DFT results

tetragonal Ba2FeTaO6 in P4/mmm, no spin / DFT-PBE / calculated bandgap 0.00 eV
monoclinic CoPt2RuSi4 in Pm, at 4.5 GPa / DFT-r2SCAN / calculated bandgap 0.00 eV
Fe2CoNi in P4/mmm, +0.5% biaxial strain in the (001) plane / PW91 / calculated bandgap 0.00 eV
cubic SiO2 in Fd-3m, -1% biaxial strain in the (111) plane / PBE0@PBE / calculated bandgap 7.93 eV [experiment: unstrained SiO2 (amorphous): band gap = 8.8 eV (photoconductivity threshold taken as the gap)]
orthorhombic Zn2SeTe in Amm2 / DFT-HSE06 / calculated bandgap 0.00 eV [experiment: ZnSe0.5Te0.5 (alloy, F-43m): band gap = 2.12 eV]
trigonal PdTe2 in P-3m1 / rev-vdW-DF2 / calculated bandgap 0.00 eV [experiment: band gap = 0 eV (a metal, no gap)]
FeSi-type OsSi in P213 / DFT-r2SCAN / calculated bandgap 0.59 eV [experiment: band gap = 0.34 eV (cubic FeSi type, 300 K)]
cubic Cs2ZrI6 in Fm-3m, +0.8% biaxial strain in the (001) plane / AM05 / calculated bandgap 1.68 eV
rhombohedral SrBi2TiO6 in R32 / AM05 / calculated bandgap 0.82 eV
Dion–Jacobson layered perovskite CsLaNb2O7 / DFT-PBEsol / calculated bandgap 1.48 eV
monoclinic HfZrO4 in Pc / DFT-r2SCAN / calculated bandgap 4.56 eV
monoclinic InTe in C2/m, -4.5% biaxial strain in the (001) plane / HSE06@PBE / calculated bandgap 0.62 eV [experiment: unstrained InTe (I4/mcm): band gap = 0.22 eV (polycrystal, optical absorption)]
cubic CsPbF3 in Pm-3m, -0.75% uniaxial strain along [001] / PBE+SOC / calculated bandgap 1.60 eV
monoclinic K4P3Br3 in Cm / HSE06@PBE / calculated bandgap 2.64 eV
orthorhombic SnGeO4 in Pmn21 / GLLB-SC / calculated bandgap 2.55 eV
rhombohedral Ge2TeSe in R3m, -3% biaxial strain in the (0001) plane / PBE0 / calculated bandgap 0.48 eV
rhombohedral AlCdInO4 in R3m / DFT (LDA) / calculated bandgap 1.11 eV
monoclinic GaAl3Sb2As2 in Pm, +2% uniaxial strain along [010] / PBEsol+D3(BJ) / calculated bandgap 0.30 eV
rhombohedral Hg2Mg3S4Se in R3m, +2% biaxial strain in the (0001) plane / DFT-HSE06 / calculated bandgap 1.13 eV
orthorhombic MgHfO3 in Cmce / DFT-PBE / calculated bandgap 3.28 eV
orthorhombic TiSi2O6 in C222, at 3 GPa / B3LYP / calculated bandgap 6.34 eV
monoclinic Sc2InAlN4 in P2/m / DFT-PBEsol / calculated bandgap 1.35 eV
RuNiAl2 in Cmmm, +3% uniaxial strain along [100], other dimensions held / DFT-r2SCAN / calculated bandgap 0.00 eV
In2GaSe2S, freestanding sheet, +0.75% uniaxial strain along a shortest lattice vector / HSE06@PBE / calculated bandgap 2.36 eV